## h-BN (P63/mmc), +1.6% uniaxial strain parallel to [1-100]
GFN1-xTB (tight binding) results
remark: without LO-TO splitting
highest phonon wavenumber at q = 0 (without LO–TO splitting): 1233 cm⁻¹
expt.: unstrained BN (hexagonal, AA' stacking, P63/mmc): highest zone-centre phonon = 1367 cm⁻¹ (infrared spectroscopy)

## ordered Sn0.5Ge1.5SiN4 (C2)
PBEsol results
volume per atom: 11.3 A^3/atom

## TiSnS4 (P-3m1)
PBE+D3(BJ) results
formation energy per atom: -0.95 eV per atom

## AlSbO4 (P3121)
PBEsol results
density ρ: 3.838 g/cm3
average nearest-neighbor distance: 1.781 Å
a-axis length: 5.192 Å
lattice parameter c: 11.83 Å
average distance from the Sb site to its 4 nearest neighbors: 1.883 Å

## rhombohedral Al4C3
r²SCAN results
electron effective mass: 0.35 mₑ

## MgCdSSe (P3m1)
PBEsol+D3(BJ) results
hole effective mass (harmonic mean over directions): 0.481 mₑ

## ideal beta-cristobalite GeO2 (Fd-3m)
HSEsol results
theoretical Eg^dir: 4.564 eV
expt.: GeO2 (rutile, P42/mnm): optical gap = 5.35 eV (direct-allowed transition)

## TaSnS3Se, sheet, +1% in-plane biaxial strain
PBEsol results
WF: 5.40 eV

## TlPbI3 (Pm-3m)
WC results
hole effective mass (harmonic mean over directions): 0.121 mₑ

## ScInAl2O6 (P-3m1), under 3 GPa
PBEsol results
static dielectric constant κ: 12.8

## CaCu5-type LaCo5
PBEsol results
a-axis length: 4.942 Å
lattice parameter c: 3.926 Å
density ρ: 8.670 g/cm3
average nearest-neighbor distance: 2.498 Å
shortest La–X distance (X in the first shell): 2.853 Å
first-shell La bond distance (max.): 3.156 Å
expt.: a = 5.105, c = 3.966 Å, density = 7.983 g/cm³ (CaCu5 type, X-ray density)

## BaFCl (P4/nmm), (100)-plane biaxial strain: -1%
PET-OMat-S (machine-learned potential) results
volume per atom: 24.0 A^3/atom
expt.: unstrained BaFCl (P4/nmm): volume = 23.56 Å³/atom (diffraction)